First-principles data

PW91 predicts that GeSeSn<sub>4</sub>Te<sub>4</sub> [R3m, rhombohedral] has a cell volume per atom of 31.5 Å³/atom.
rigid-ion Morse (force field) predicts that O<sub>6</sub>Si<sub>2</sub>Zr [C222, orthorhombic] (+2% uniaxial strain along [100]) has a cell volume per atom of 17.8 Å³/atom.
PET-OMat-S (machine-learned potential) predicts that AgScSe<sub>2</sub> [P4/mmm, tetragonal] has a cell volume per atom of 21.5 Å³/atom.
PBEsol+U predicts that SSeZn<sub>2</sub> [P-4m2, tetragonal] (-1.2% uniaxial strain along [001]) has a cell volume per atom of 20.8 Å³/atom.
PBE gives Co<sub>3</sub>Fe<sub>8</sub>HoTi [Imm2, orthorhombic] a cell volume per atom of 12.8 Å³/atom.
Measurements on RuTi (Pm-3m) find a volume of 14.47 Å³/atom (diffraction). r²SCAN gives B2 RuTi a cell volume per atom of 14.4 Å³/atom.
r²SCAN predicts that STe<sub>2</sub>Zr<sub>3</sub> [R32, rhombohedral] has a cell volume per atom of 22.2 Å³/atom.
Experimentally, GeO2 (P42/mnm) has a volume of 9.26 Å³/atom (diffraction). LDA gives rutile GeO<sub>2</sub> [P4<sub>2</sub>/mnm, tetragonal] a cell volume per atom of 9.4 Å³/atom.